{"formula": "NiAl4", "sg": "I4/m", "case": "+2.4% biaxial strain in the (001) plane, other dimensions held", "xc": "r2SCAN meta-GGA", "density of states within about 0.2 eV of the Fermi level [states/eV per atom]": 0.416, "energy relative to the unstrained cell [meV/atom]": 12.93, "mean in-plane stress, positive in tension [GPa]": 5.643}
{"formula": "Sn4AuPt3Ba2", "sg": "P-4m2", "xc": "GGA-PBEsol", "density of states within about 0.2 eV of the Fermi level [states/eV per atom]": 0.491}
{"formula": "ZrTe2 (zirconium(IV) telluride)", "sg": "P6_3mc", "xc": "r2SCAN meta-GGA", "density of states within about 0.2 eV of the Fermi level [states/eV per atom]": 0.247}
{"formula": "Ru2LiP", "sg": "Cmcm", "xc": "r2SCAN meta-GGA", "density of states within about 0.2 eV of the Fermi level [states/eV per atom]": 0.354}
{"formula": "Nb4Mo3Ru", "sg": "Pmmm", "case": "+2% biaxial strain in the (001) plane", "xc": "WC", "density of states within about 0.2 eV of the Fermi level [states/eV per atom]": 0.611}
{"formula": "Cu2YAl", "sg": "Fm-3m", "case": "lattice parameters set to AlYAg2 values", "xc": "WC", "density of states within about 0.2 eV of the Fermi level [states/eV per atom]": 0.459, "mean Fermi velocity [10⁵ m/s]": 6.061}
{"formula": "TaNb2W4Ru", "sg": "R-3m", "xc": "r2SCAN meta-GGA", "density of states within about 0.2 eV of the Fermi level [states/eV per atom]": 0.529, "shear modulus (Hill average) [GPa]": 114.8, "Young's modulus (Hill average) [GPa]": 300.9, "elastic constant C11 [GPa]": 408.4, "elastic constant C12 [GPa]": 185.3, "elastic constant C13 [GPa]": 191.6}
{"formula": "W2TiS6", "sg": "P-6m2", "xc": "LAK", "density of states within about 0.2 eV of the Fermi level [states/eV per atom]": 0.182}
{"formula": "InNi2CoSb", "sg": "P3m1", "case": "lattice parameters set to PdNi2InSb values", "xc": "mBEEF", "density of states within about 0.2 eV of the Fermi level [states/eV per atom]": 0.753}
{"formula": "1T-vanadium(IV) selenide", "case": "at p = 0.5 GPa", "xc": "DFT-LDA", "density of states within about 0.2 eV of the Fermi level [states/eV per atom]": 0.746, "mean Fermi velocity [10⁵ m/s]": 3.261, "largest spin moment on one atom [μB]": 0.000}
{"formula": "Ag3Ta2", "sg": "I4/mmm", "xc": "revTPSS", "density of states within about 0.2 eV of the Fermi level [states/eV per atom]": 0.783}
{"formula": "Co4MgIn3", "sg": "P4/mmm", "xc": "PBEsol+SOC", "density of states within about 0.2 eV of the Fermi level [states/eV per atom]": 0.591}
{"formula": "InCu4Co", "sg": "F-43m", "case": "biaxially strained by +1.6% in the (001) plane", "xc": "r2SCAN meta-GGA", "remark": "doubtful: the average over energy may be far from the value at the Fermi level itself, and can even change the other way", "density of states within about 0.2 eV of the Fermi level [states/eV per atom]": 0.822}
{"formula": "HgAuHf4C2", "sg": "P-6m2", "xc": "TM", "density of states within about 0.2 eV of the Fermi level [states/eV per atom]": 0.505}
{"formula": "tetrataenite (FeNi)", "xc": "HSE12s", "density of states within about 0.2 eV of the Fermi level [states/eV per atom]": 0.409, "spin polarisation near the Fermi level [%]": -50.09, "largest spin moment on one atom [μB]": 3.405, "observed": "FeNi (alloy, Fm-3m): ordered moment 2.6 μB (for Fe, neutron diffuse scattering)"}
{"formula": "SnTe2 (tin ditelluride)", "sg": "P6_3mc", "case": "biaxially strained by -1% in the (0001) plane", "xc": "HSE06 hybrid DFT", "density of states within about 0.2 eV of the Fermi level [states/eV per atom]": 0.235}
{"formula": "Ga4Sc2Hf", "sg": "Immm", "case": "lattice parameters set to HfTi2Ga4 values", "xc": "r2SCAN meta-GGA", "density of states within about 0.2 eV of the Fermi level [states/eV per atom]": 0.755}
{"formula": "SnCo7", "sg": "Fm-3m", "xc": "DFT-LDA", "remark": "doubtful", "density of states within about 0.2 eV of the Fermi level [states/eV per atom]": 1.466}
{"formula": "Co2B", "sg": "P63/mmc", "case": "on the lattice of Pt2B", "xc": "DFT-LDA", "density of states within about 0.2 eV of the Fermi level [states/eV per atom]": 1.226, "spin polarisation near the Fermi level [%]": -62.05, "largest spin moment on one atom [μB]": 1.145, "observed": "unstrained Co2B (tetragonal CuAl2-type, I4/mcm): ordered moment 0.8 μB (for Co)"}
{"formula": "Pd6ZrLa", "sg": "P4/mmm", "case": "uniaxial ε_[100] = +1.5%, ε_⊥ = 0", "xc": "rSCAN", "density of states within about 0.2 eV of the Fermi level [states/eV per atom]": 0.185}
{"formula": "NpAsS", "sg": "P4/nmm", "xc": "r2SCAN meta-GGA", "density of states within about 0.2 eV of the Fermi level [states/eV per atom]": 0.537, "spin polarisation near the Fermi level [%]": 68.94, "largest spin moment on one atom [μB]": 3.546}
{"formula": "GaNiNb6", "sg": "Pm-3", "xc": "r2SCAN meta-GGA", "density of states within about 0.2 eV of the Fermi level [states/eV per atom]": 1.366}
{"formula": "RhSi2", "sg": "Fm-3m", "xc": "rMS-RPBEl", "density of states within about 0.2 eV of the Fermi level [states/eV per atom]": 0.338, "mean Fermi velocity [10⁵ m/s]": 8.346}
{"formula": "MoZr2Mg", "sg": "P4/mmm", "case": "uniaxially strained by +2.25% along [001]", "xc": "MN12-SX", "density of states within about 0.2 eV of the Fermi level [states/eV per atom]": 0.741, "mean Fermi velocity [10⁵ m/s]": 3.911}